Simulation summary

- Li3MgPd2 (space group Pmm2): r2SCAN+rVV10 D_calc 4.84 g/cm³, ΔE vs. competing phases 34 meV/atom, cohesive energy of the solid 2.95 eV per atom, density of states at the Fermi level 0.27 per eV per atom
- LaYO2(O2) (space group C2/m): r2SCAN formation enthalpy -3.10 eV per atom
- Ca2ScO3 (space group Immm), interstitial P: r2SCAN ΔV on adding one P atom 45.2 Å3, P-induced change in net cell magnetic moment (one atom added) 0.00 μB
- HfW2N (space group P4/nmm): r2SCAN net magnetic moment μ 0.00 μB per atom
- ferrous pseudobrookite (FeTi2O5): r2SCAN largest local moment 3.40 μB, μ_0M_s 0.00 T, energy of the lowest non-ferromagnetic order relative to the ferromagnetic state -31 meV per magnetic atom
- In31AlO48 (space group R3): r2SCANh volume per atom 12.5 Å3/atom
- MgZn2Te3 (space group Cc), Ir atom occupying a Mg lattice site: the study of a defect in HSE06 (with r2SCAN+rVV10's lattice and size correction) donor level below the CBM (HSE06) 2.32 eV, defect acceptor charge transition level (CTL) relative to EV from the HSE06 hybrid functional 1.63 eV, deepest defect transition level measured from the nearer of the VBM and CBM (HSE06) 0.95 eV
- Co7Ni2 (space group P-31m): r2SCAN formation enthalpy 0.01 eV per atom
- In5As3Se3 (space group Cm): a search for surface states (r2SCAN) (remark: may differ on a face or cut of like energy) theoretical part of the energy gap Eg taken up by surface states 0.00 eV, theoretical band gap narrowing due to occupied surface states 0.00 eV, theoretical in-gap extent of unoccupied surface states below the bulk CBM 0.00 eV
- CaIn2Se4 (space group R-3m): G0W0 with spin-orbit coupling theoretical band gap 1.20 eV
- (11-23) Nb3N2 surface (space group R-3c): r2SCAN work function 3.94 eV
- Mn3SiC (space group R-3m): r2SCAN largest local moment 2.80 μB, μ_0M_s 0.00 T, magnitude of the spin polarization at the Fermi level 0.00 %, energy of the lowest non-ferromagnetic order relative to the ferromagnetic state -116 meV per magnetic atom
- HfIrGa (space group Pnma): r2SCAN volume per atom 16.9 Å3/atom
- MgZn2As2 (space group P-3m1): r2SCAN+rVV10 formation enthalpy -0.43 eV per atom
- BaAl4Se7 (space group Pc): PBEsol D_calc 4.27 g/cm³, ΔE vs. competing phases 33 meV/atom
- columbite-type MgNb2O6: r2SCAN+rVV10 formation enthalpy -3.04 eV per atom [measured: formation enthalpy -2576 kJ/mol (powder, DSC heat of reaction of MgO with Nb2O5)]